orthorhombic TiTa3C4 (Cmmm, orthorhombic) / BLYP / calculated band gap 0.00 eV
B2 AgMg, biaxially strained by -0.75% in the (111) plane / SevenNet-0 (machine-learned potential) / atomic volume 18.5 Å³ per atom [lab value: unstrained AgMg (Pm-3m): volume = 18.16 Å³/atom (diffraction)]
trigonal MoRuN2 (P-3m1, trigonal) / revPBE / atomic volume 10.1 Å³ per atom
hexagonal tungsten phosphide (WP) (P-6m2, hexagonal), at a pressure of 2.5 GPa / PBE / density of electronic states g(E) within roughly 0.2 eV on either side of the Fermi level 0.393 states/eV per atom / mean Fermi speed 6.672 10⁵ m/s
monoclinic Ga6ScAlN8 (C2/m, monoclinic) / PET-OMat-S (machine-learned potential) / min. optical phonon freq. at Γ (imag. as negative) 103.1 cm⁻¹
orthorhombic Ti2ZrBa3O9 (Pmm2, orthorhombic), +2% [001] uniaxial strain / PBEsol / calculated band gap 2.16 eV
rhombohedral SnMg2SiO6 (R3, rhombohedral) / rigid-ion Morse (force field) (remark: without LO-TO splitting) / highest phonon wavenumber at q = 0 (without LO–TO splitting) 830 cm⁻¹
monoclinic Sn2Ni3Ag2 (C2/m, monoclinic) / PBE / density of electronic states g(E) within roughly 0.2 eV on either side of the Fermi level 0.635 states/eV per atom
tetragonal ZrHfPb2O6 (P4/mmm, tetragonal) / PBE / calculated lowest direct band-gap energy E_dir 2.405 eV
monoclinic Ru2GeSi (P21, monoclinic), -1.6% [010] uniaxial strain / HSE06@PBE (remark: doubtful: the step to a band edge, which was taken from another method's bands, may not hold here) / calculated lowest direct band-gap energy E_dir 0.285 eV [lab value: unstrained RuSi0.5Ge0.5 (alloy, P213): band gap = 0.2 eV (electrical transport)]
Mo2SSe3 (P3m1) / LDA / calculated band gap 0.62 eV
orthorhombic Sn2AuPd5 (Pmm2, orthorhombic), at a pressure of 2.5 GPa / PBE / N(E_F) 0.400 states/eV per atom
PtS (P42/mmc), -1.5% biaxial strain in the (100) plane / PBEsol / min. optical phonon freq. at Γ (imag. as negative) 107.6 cm⁻¹
TaSbSe5 (I4mm) / MACE-MPA-0 (machine-learned potential) / atomic volume 47.4 Å³ per atom
MnCoSeTe (P3m1), +1% uniaxial strain along [0001] / PBEsol / magnetic moment 0.76 Bohr magnetons per atom
tetragonal HZO (HfZrO4) (P-4m2, tetragonal), uniaxial strain ∥ [110]: +3%, transverse dimensions constant / GW (G0W0@PBE) / calculated band gap 5.53 eV